Simulation summary

## monoclinic FeMnN3Si in C2, no. 5
DFT-r2SCAN results
maximum atomic magnetic moment μ_max: 3.57 Bohr magnetons
saturation magnetization: 0.00 T

## hexagonal GaHg3La2 in P6/mmm, no. 191
DFT-r2SCAN results
ρ_calc: 10.09 g cm⁻³
energy relative to competing phases: 41 meV/atom
cohesion energy: 2.62 eV per atom
density of states at the Fermi energy: 0.64 per eV per atom

## Ni2ZnGa2Bi in R-3m, no spin
DFT-r2SCAN results
bulk modulus K: 49 GPa

## ilmenite-type sodium niobate
r²SCANh results
calculated bandgap: 5.49 eV
measured: NaNbO3 (perovskite, Pbcm): band gap 3.3 eV

## monoclinic Li2N3VY in C2/m, no. 12
r²SCAN+rVV10 results
volume per atom: 11.9 Å³/atom

## AgAuP3 in C2/m
DFT-r2SCAN results
magnetic moment: 0.00 μB/atom

## cubic Cl6LiTl2Y in Fm-3m, no. 225
DFT-HSE06 results
magnetic moment: 0.00 μB/atom

## VSb in Cmcm
DFT-r2SCAN results
volume per atom: 21.0 Å³/atom

## triclinic Cl5I3N6Zr6 in P1, no. 1
DFT-HSE06 results
calculated bandgap: 1.84 eV

## orthorhombic Y2Hf2O7 (yttrium hafnate) in Amm2, no. 38
DFT-HSE06 results
calculated bandgap: 4.50 eV

## orthorhombic GdRhZn in Pnma, no. 62
DFT-r2SCAN results
magnetic moment: 0.00 μB/atom

## tetragonal Ag2BaSiTe4 in I-42m, no. 121
HSEsol results
magnetic moment: 0.00 μB/atom

## rhombohedral K4O8Th3 in R-3m, no. 166
DFT-PBE results
enthalpy of formation: -2.70 eV per atom

## monoclinic CuP3Si2 in Cc, no. 9
DFT-r2SCAN results
volume per atom: 17.8 Å³/atom

## CrIr2Zn in P63/mmc
DFT-r2SCAN results
modulus of rigidity: 109 GPa
Young's modulus E: 281 GPa

## trigonal Ni2O3Pd in P-3m1, no. 164
DFT-r2SCAN results
enthalpy of formation: -0.81 eV per atom

## TlFeBr3 in Pnma
r²SCAN+U+rVV10 results
maximum altermagnetic spin splitting: 0.09 eV
average AM spin splitting: 0.006 eV
energy of the lowest non-altermagnetic order relative to the lowest altermagnetic order: 0.2 meV per magnetic atom

## monoclinic Al2B2BaO7 in Cm, no. 8
DFT-r2SCAN results
enthalpy of formation: -3.04 eV per atom

## TaV2CAs in Cmcm
DFT-r2SCAN results
ρ_calc: 9.58 g cm⁻³
energy relative to competing phases: 110 meV/atom
cohesion energy: 6.10 eV per atom
density of states at the Fermi energy: 0.55 per eV per atom

## monoclinic BiKP2S6 in P21, no. 4
r²SCAN+rVV10 results
ρ_calc: 3.49 g cm⁻³
energy relative to competing phases: -24 meV/atom
cohesion energy: 3.54 eV per atom

## tetragonal Al4CoLiPt in P4/mmm, no. 123
DFT-PBE results
magnetic moment: 0.00 μB/atom

## matlockite-type barium fluorobromide in P4/nmm, no. 129
r²SCAN+rVV10 results
calculated bandgap: 5.32 eV
measured: optical gap 7.6 eV (excitation spectrum threshold)

## Tl2La2Ti3O10 in I4/mmm
DFT-r2SCAN results
volume per atom: 13.9 Å³/atom

## monoclinic Co2RbS4Ta in Cm, no. 8
r²SCAN+rVV10 results
magnetic moment: 0.00 μB/atom